Computed values

HSE06 run on PbBr2 [Cmce], -0.5% biaxial strain in the (001) plane finished: theoretical lowest direct band-gap energy E_dir = 3.455 eV; vs measured: unstrained PbBr2 (Pnma): band gap = 4.1 eV (8 K, two-photon excitation spectroscopy)
WC run on cubic TiO₂ [Fm3̄m] finished: theoretical lowest direct band-gap energy E_dir = 1.812 eV; vs measured: TiO2 (anatase, I41/amd): smallest direct gap = 3.5 eV
B3LYP run on Sn₂SeTe [R3̄m], keeping the Pb₂SeTe lattice finished: theoretical lowest direct band-gap energy E_dir = 0.881 eV
PBE0@PBE run on Cs₃Rb₃O₂Br₂ [Fmmm] finished: theoretical lowest direct band-gap energy E_dir = 2.401 eV
HSE06@PBE run on cotunnite (PbCl₂), -1.6% strain applied along the [100] axis finished: theoretical lowest direct band-gap energy E_dir = 4.998 eV; vs measured: unstrained PbCl2 (orthorhombic, Pnma): band gap = 4.88 eV (298 K)
MS2 run on ScInN₂ [P4/mmm] finished: theoretical lowest direct band-gap energy E_dir = 1.030 eV
HSE06 run on SnWO5 [Pmc21], +3% biaxial strain in the (100) plane finished: theoretical lowest direct band-gap energy E_dir = 4.225 eV
HSE06@PBE run on Ga₂SeS, 2D sheet, biaxially strained in plane by +1% finished: theoretical lowest direct band-gap energy E_dir = 2.716 eV
PBE run on In₃Al₂GaSe₆, 2D sheet finished: theoretical lowest direct band-gap energy E_dir = 1.653 eV
HSE06 run on SnSSe, sheet finished: theoretical lowest direct band-gap energy E_dir = 2.127 eV
PBE run on Pb₂CdS₃ [P3̄m1] finished: theoretical lowest direct band-gap energy E_dir = 0.835 eV
HSE06 run on W₂S₃Se, 2D sheet, in-plane uniaxial ε = -1%, ⊥ shortest lattice translation finished: theoretical lowest direct band-gap energy E_dir = 2.490 eV
r²SCAN run on YInAl2N4 [Pmm2] finished: theoretical lowest direct band-gap energy E_dir = 1.816 eV
HSE06@PBE run on NaAsF₄ [Cmcm] finished: theoretical lowest direct band-gap energy E_dir = 6.092 eV
HSE06 run on BaCaRe2H18 [P-3m1], +1.2% uniaxial strain along [0001] finished: theoretical lowest direct band-gap energy E_dir = 4.684 eV
PBE run on CaPbTi2O6 [P4/mmm] finished: theoretical lowest direct band-gap energy E_dir = 1.461 eV